GGA-PBEsol predicts that Rb2TeCl3Br3 (#160) (on the lattice of K2TeCl3Br3) has a theoretical lowest direct bandgap of 2.368 eV. HSE06@PBE predicts that SnSi4C5 (#156) has a theoretical lowest direct bandgap of 3.418 eV. HSE06@PBE gives PbSe (#194) a theoretical lowest direct bandgap of 1.566 eV. In the lab, PbSe (rocksalt, Fm-3m) shows a smallest direct gap of 0.29 eV (300 K, direct). GGA-PBE predicts that BaSrTi2O6 (Fm-3m) has a theoretical lowest direct bandgap of 1.742 eV. Experiment gives BaSrTi2O6 (alloy, Pm-3m) a smallest direct gap of 3.96 eV (film, optical transmittance). GGA-PBEsol gives ZrHfO4 (I-4m2) a theoretical lowest direct bandgap of 4.293 eV. GGA-PBEsol gives Al2B3N3P2 (Cm) a theoretical lowest direct bandgap of 1.488 eV. GGA-PBEsol gives ZnSiO3 ilmenite a theoretical lowest direct bandgap of 3.755 eV. PBE+D3(BJ) predicts that AlGaInN3 (#156) (+2.4% uniaxial strain along [11-20]) has a theoretical lowest direct bandgap of 0.746 eV. DFT-LDA gives a sheet of In3GaSe3S (+1.5% biaxial strain in its plane) a theoretical lowest direct bandgap of 1.415 eV. GW (G0W0 from PBE) gives ZnMgO2 (#166) (+2.4% biaxial strain in the (0001) plane) a theoretical lowest direct bandgap of 4.496 eV. As measured, ZnMgO2 (alloy, P63mc) has a band gap of 4.5 eV (film). GW (G0W0 from PBEsol) gives 4H-SiC (P63mc) (-1.5% biaxial strain in the (10-10) plane) a theoretical lowest direct bandgap of 4.246 eV. Measurements on unstrained SiC (3C, F-43m) find a smallest direct gap of 6.0 eV (298 K). DFT-LDA predicts that Al3GaP3As (#160) (+3% uniaxial strain along [0001]) has a theoretical lowest direct bandgap of 1.512 eV. HSEsol predicts that TaAlO4 (#109) has a theoretical lowest direct bandgap of 4.122 eV. PBEsol+D3(BJ) gives Si2CO6 (C222) (at 7.5 GPa) a theoretical lowest direct bandgap of 6.164 eV. GW (G0W0 from LDA) gives antifluorite Rb2Se (#225) a theoretical lowest direct bandgap of 3.411 eV. r²SCAN predicts that ilmenite-type ZnSnO3 (R-3) (+1.5% biaxial strain in the (0001) plane) has a theoretical lowest direct bandgap of 2.038 eV. Measurements on unstrained ZnSnO3 (R-3) find an optical gap of 3.7 eV (at an unstated temperature, by optical absorption). r²SCANh+SOC predicts that fluorite ThO2 (+2% biaxial strain in the (001) plane, other dimensions held) has a theoretical lowest direct bandgap of 5.779 eV. As measured, unstrained ThO2 (fluorite (cubic), Fm-3m) has a band gap of 5.4 eV (single crystal, spectroscopic ellipsometry). GGA-PBE predicts that Sn4S7Se (#160) has a theoretical lowest direct bandgap of 0.979 eV. HSE06@PBE predicts that YRbCs2Cl6 (#225) has a theoretical lowest direct bandgap of 6.234 eV. HSE03 predicts that CaMnAsBi (#139) (+4.5% biaxial strain in the (001) plane) (remark: doubtful: the step to a band edge, which was taken from another method's bands, may not hold here) has a theoretical lowest direct bandgap of 0.561 eV. GGA-PBE predicts that kesterite SnZnCu2S4 (remark: doubtful: the gap is so narrow that the bands may be crossed or inverted) has a theoretical lowest direct bandgap of 0.082 eV. HSE06@PBE predicts that Pb2O3 (#63) has a theoretical lowest direct bandgap of 1.801 eV. GGA-PBE gives Zr2Hf3O10 (#166) (at 12 GPa) a theoretical lowest direct bandgap of 3.824 eV. HSE06@PBE predicts that Zn5MgSe6 (#156) has a theoretical lowest direct bandgap of 2.638 eV.